Simulation summary

formula; symmetry; functional; calculated energy gap [eV]; lab value
vacancy-ordered double perovskite Cl6Cs2Hf; -; DFT (PBEsol); 4.14; optical gap 5.6 eV (powder, photoluminescence excitation maximum of the intrinsic 375 nm emission)
HfS2Se2Sn; P3m1, #156; DFT-LDA; 0.38; -